Calculated properties

compound  space group  case  expt.  theory  result
orthorhombic Cl2 Cr1 F1  No. 71  -  -  DD-RSH-CAM  computed width of the largest electronic gap close to EF 5.739 eV; computed electronic gap between occupied and empty levels 5.739 eV; maximum atom-resolved spin moment 2.651 Bohr magnetons
monoclinic Bi3 In1 Se6  No. 8  Si at the Bi position (site 1 of 3), on 1 of 9 sublattice sites  Bi1.5In0.5Se3 (alloy, R-3m): band gap = 0.6 eV (film, optical)  DD-RSH-CAM  computed width of the largest electronic gap close to EF 0.376 eV; computed electronic gap between occupied and empty levels 0.376 eV; total spin magnetic moment of the cell 1 Bohr magnetons; maximum atom-resolved spin moment 0.241 Bohr magnetons
pyrite-type SnO₂  No. 205  Ge at the Sn position, on 1 of 16 sublattice sites  undoped SnO2 (tetragonal, P42/mnm): band gap = 3.54 eV (300 K)  B3LYP  computed width of the largest electronic gap close to EF 2.533 eV; computed electronic gap between occupied and empty levels 2.533 eV
Hg3Zn5S4Se4  Pm  neutral Se vacancy (site 2 of 4), 32-atom cell  -  hybrid DFT (HSE06)  computed width of the largest electronic gap close to EF 1.939 eV; computed electronic gap between occupied and empty levels 1.939 eV
Br3 Ca1 Tl1  -  Na at the Ca position in a sheet, on 1 of 6 sublattice sites  -  HISS  computed width of the largest electronic gap close to EF 3.277 eV; computed electronic gap between occupied and empty levels 1.149 eV; total spin magnetic moment of the cell 1 Bohr magnetons; maximum atom-resolved spin moment 0.299 Bohr magnetons
scheelite-type BaMoO₄  -  -  optical gap = 4.43 eV (at an unstated temperature, by optical absorption, on a single crystal)  hybrid DFT (HSE06)  computed width of the largest electronic gap close to EF 5.733 eV; computed electronic gap between occupied and empty levels 5.733 eV
tetragonal Cd1 In2 O4  No. 141  -  -  B1WC  computed width of the largest electronic gap close to EF 2.281 eV; computed electronic gap between occupied and empty levels 2.281 eV
tetragonal Cu1 In1 Se4 Si1  No. 82  -  -  hybrid DFT (HSE06)  computed width of the largest electronic gap close to EF 2.182 eV; computed electronic gap between occupied and empty levels 2.182 eV